Computed values

1. K2PdSe2 (Cmc21): r2SCAN+rVV10 V/N 27 Å^3/atom
2. SnRh₂Ca₂ (P4/mbm): r²SCAN V/N 22 Å^3/atom
3. NiGe₂F₆ (Pa-3): r2SCAN+U V/N 16 Å^3/atom
4. Nb5Si2S4 (I4/mcm): r²SCAN V/N 20 Å^3/atom
5. KNaSn2O2F6 (Pnma): HSE06 V/N 15 Å^3/atom
6. InBe₂HgCuTe₅ (P1): r²SCAN V/N 28 Å^3/atom
7. AlScZnO₄ (R3m): r²SCAN V/N 11 Å^3/atom
8. Sn₄MoBa₁₂P₁₁ (P1): r2SCAN+rVV10 V/N 32 Å^3/atom
9. Rh₆Pd₃₀Te₂₃ (P1): r²SCAN V/N 21 Å^3/atom
10. AlPt₄Mn₃ (P4/mmm): r²SCAN V/N 15 Å^3/atom
11. Ir₂LaGe₂ (P4/nmm): r²SCAN V/N 19 Å^3/atom
12. Al₅Li₃Te₈ (P1): r2SCAN+rVV10 V/N 30 Å^3/atom
13. Zr2In2Si3Te (Pmmn): r2SCAN+rVV10 V/N 21 Å^3/atom
14. SnCoHo (Pnma): r²SCAN V/N 21 Å^3/atom
15. Ti₃N₂S₃ (Cmcm): HSE06 V/N 23 Å^3/atom
16. IrCoMg (Cmcm): r²SCAN V/N 15 Å^3/atom
17. TaHS2 (R3m): r2SCAN+rVV10 V/N 15 Å^3/atom
18. La₅NSe₄ (C2/m): r²SCAN V/N 26 Å^3/atom
19. AlGa₂As₃ (Pmn2₁): r2SCAN+rVV10 V/N 23 Å^3/atom
20. Mn₂Na₂Si₂O₇ (P2₁/c): r2SCAN+U V/N 13 Å^3/atom; vs lab value: volume 12.86 Å³/atom (diffraction)
21. ordered Hg₀.₅Cd₀.₅P₂ (P2₁/c): r2SCAN+rVV10 V/N 23 Å^3/atom
22. Al₃₁FeO₄₈ (P1): r²SCAN V/N 8 Å^3/atom
23. Ti₉Ca₁₀H₄O₂₆ (Pm): r2SCANh V/N 11 Å^3/atom
24. ZrGeSb (P4/nmm): r²SCAN V/N 21 Å^3/atom
25. Rh₄ErB₄ (Ccce): r²SCAN V/N 12 Å^3/atom; vs lab value: Rh4ErB4 (P42/nmc): volume 11.48 Å³/atom (diffraction)
26. AlS (P-62c): rev-vdW-DF2 V/N 22 Å^3/atom
27. Si₃N₄ (C2/m): r²SCAN V/N 11 Å^3/atom; vs lab value: Si3N4 (P63/m): volume 10.39 Å³/atom (150 K, diffraction)
28. Zr12PdC8Sb8 (R-3m): r²SCAN V/N 19 Å^3/atom
29. CsTa3Te2S4 (Amm2): r²SCAN V/N 29 Å^3/atom
30. TaBe₃N₃ (P-6m2): r²SCAN V/N 8 Å^3/atom
31. CoFeLu (Imma): r²SCAN V/N 15 Å^3/atom
32. CeTh3O8 (C2/m): r²SCAN V/N 14 Å^3/atom